Computed values

crystal & symmetry & functional & remark & result & measured \\
\hline
BiTlCs2Cl6 & P2_1/c, monoclinic & r²SCAN+rVV10 & - & E_form -1.72 eV atom⁻¹ & - \\
VCr2LiO6 & R3, rhombohedral & r2SCAN & - & net spin moment 0.00 μ_B/atom & - \\
Na2BN2 & Immm & r2SCAN & - & cell volume per atom 17.8 A^3/atom & - \\
Co2FeMn2 & I4/mmm, tetragonal & r2SCAN & - & net spin moment 0.00 μ_B/atom & - \\
Lu3Pd2PtP3 & Amm2 & r2SCAN & - & mass density 11.09 g/cc; formation energy ΔEcp relative to the most competing phases 40 meV per atom; cohesion energy 5.44 eV atom⁻¹; density of states at the Fermi energy 0.10 per eV per atom & - \\
PdY2Si3 & P6/mmm, hexagonal & PBE & - & cell volume per atom 19.6 A^3/atom & - \\
PbSrF4 & P4/mmm, tetragonal & r²SCAN+rVV10 & - & E_form -3.43 eV atom⁻¹ & - \\
Bi2Mn2CaBa2O2 & I4/mmm, tetragonal & r2SCAN & - & E_form -1.64 eV atom⁻¹ & - \\
Co3U2Si5 & Ibam, orthorhombic & r2SCAN & - & net spin moment 0.00 μ_B/atom & - \\
PbGa4Hf5 & P4/m, tetragonal & r2SCAN & - & bulk modulus B0 119 GPa & - \\
Li3Mn2P3O12 & Cc, monoclinic & r²SCAN+U & - & E_form -2.44 eV atom⁻¹ & - \\
WO3 & P212121 & r²SCAN+D4 & - & cell volume per atom 13.0 A^3/atom & WO3 (P21/c): volume 13.22 Å³/atom (diffraction) \\
KTi3Cl6 & R-3 & r²SCAN+rVV10 & the magnetic order is undecided & largest atom-resolved magnetic moment 1.51 μ_B; net magnetization 0.00 T & - \\
CoRbO2 & I-42d, tetragonal & r²SCAN+U & - & cell volume per atom 16.1 A^3/atom & - \\
YbCO & C2/m, monoclinic & the free ion's multiplets & - & effective magnetic moment of the free f ion at room temperature 4.5 μ_B & - \\
V2Ag6F9 & C2/c, monoclinic & r²SCAN+U & - & computed Eg 0.00 eV & - \\